brookite (TiO2) ((100) plane strained biaxially by +3%, remaining dimensions unchanged) was studied in DFT-PBE, where its calculated smallest direct gap equals 2.624 eV. Experiment gives unstrained TiO2 (brookite, Pbca) a band gap of 3.2 eV (direct).
NaBiTi2O6 (C2/m, no. 12) was studied in hybrid DFT (HSE06), where its calculated smallest direct gap equals 4.122 eV. In experiments on Bi0.5Na0.5TiO3 (rhombohedral perovskite, R3c), the band gap is 3.3 eV.
Within WC, Cs2TaNbO6 (Pmm2, no. 25) is found to have a calculated smallest direct gap of 2.584 eV.
Within DFT-PBE, In2ClI (Amm2, no. 38) is found to have a calculated smallest direct gap of 1.286 eV.
Within DFT-PBE, a sheet of MoSeTe (uniaxially strained by -3% along a shortest lattice vector) is found to have a calculated smallest direct gap of 1.376 eV.
wurtzite SiGe was studied in hybrid DFT (HSE06), where its calculated smallest direct gap equals 1.016 eV.
Within PBE0@PBE, Al8Te2Se3S3 (Cm) (-2.25% biaxial strain in the (100) plane) is found to have a calculated smallest direct gap of 2.232 eV.
Mg2HfZrO6 (P4/mmm, no. 123) was studied in HSE06@PBE, where its calculated smallest direct gap equals 2.594 eV.
Within PBE0, GaSb is found to have a calculated smallest direct gap of 0.943 eV. As measured, it has a band gap of 0.67 eV (zincblende, 300 K).
Within HSE06@PBE, SrPSe3 (P21/c) (+1.5% biaxial strain in the (001) plane, other dimensions held) is found to have a calculated smallest direct gap of 3.050 eV.
Al3PAs2 (P3m1) (-1.2% biaxial strain in the (0001) plane) was studied in GW (G0W0 from PBE), where its calculated smallest direct gap equals 2.948 eV.
Within HSE06+D3(BJ), Be2Zn2S3Se (P3m1) is found to have a calculated smallest direct gap of 4.184 eV.
Ruddlesden-Popper Sr2SnO4 (I4/mmm, no. 139) (biaxial ε∥ = -1.5%, (001) plane) was studied in LDA (VWN), where its calculated smallest direct gap equals 2.945 eV. In the lab, unstrained Sr2SnO4 (Cmce) shows an optical gap of 4.6 eV (roughly, at an unstated temperature, by optical absorption).
GeO2 (P3221) (at 9 GPa) was studied in PBE0@PBE, where its calculated smallest direct gap equals 6.072 eV. As measured, GeO2 (hexagonal, quartz type, P3121) at ambient pressure has a band gap of 6.6 eV.
4H-Ge (P63/mmc) (started as P63/mmc) was studied in DFT (r2SCAN), where its calculated smallest direct gap equals 0.274 eV.
Pb3SnS2Se2 (Pmmm) (-1% uniaxial strain along [100]) was studied in HSEsol, where its calculated smallest direct gap equals 0.215 eV.
Ge2Sc2Te5 (P-3m1) (-1.2% biaxial strain in the (0001) plane) was studied in HSEsol, where its calculated smallest direct gap equals 1.170 eV.
ZnGePAs (I2_12_12_1, no. 24) was studied in PBE+D3(BJ), where its calculated smallest direct gap equals 0.554 eV.
A sheet of BiSbSe3 (+3% biaxial strain in its plane) was studied in SCAN, where its calculated smallest direct gap equals 0.802 eV.
Within PBE0@PBE, Zn4S3Se (P3m1, no. 156) is found to have a calculated smallest direct gap of 3.213 eV.
InAlPAs (P3m1, no. 156) was studied in DFT (r2SCAN), where its calculated smallest direct gap equals 1.337 eV.
Within WC, Ga4P3As (P3m1, no. 156) is found to have a calculated smallest direct gap of 0.813 eV.
MgCd2ZnO4 (P3m1, no. 156) (biaxial ε∥ = -1.5%, (0001) plane) was studied in HSEsol, where its calculated smallest direct gap equals 1.326 eV.
AlB2N3 (Cm, no. 8) (+1% [001] uniaxial strain) was studied in DFT-PBE, where its calculated smallest direct gap equals 3.339 eV.
ZnO (F-43m, no. 216) ([001]–[110] shear strain: +5.4%) was studied in GW (G0W0 from PBE), where its calculated smallest direct gap equals 1.722 eV. In experiments on unstrained ZnO (zinc blende, F-43m), the band gap is 3.27 eV.
Ge9Si (I-4m2, no. 119) was studied in hybrid DFT (HSE06), where its calculated smallest direct gap equals 0.931 eV.
Within DFT-PBE, NbVO5 (Cc, no. 9) (+3% [001] uniaxial strain) is found to have a calculated smallest direct gap of 2.141 eV.
Within HSE06@PBE, In2GaAlO6 (R3) (at 8 GPa) is found to have a calculated smallest direct gap of 4.248 eV.
rorisite (CaFCl) (P4/nmm, no. 129) (biaxial ε∥ = +2.4%, (100) plane) was studied in DFT-PBE, where its calculated smallest direct gap equals 5.652 eV.
Within rev-vdW-DF2, ZnSn2GeO4 (Cm, no. 8) is found to have a calculated smallest direct gap of 1.652 eV.
Within hybrid DFT (HSE06), Sn2OF5 (C2/m, no. 12) is found to have a calculated smallest direct gap of 3.623 eV.
AlN (F-43m) (+0.75% biaxial strain in the (111) plane) was studied in DFT-PBE, where its calculated smallest direct gap equals 3.829 eV. When AlN (F-43m) is measured, the smallest direct gap is 5.93 eV (film, spectroscopic ellipsometry).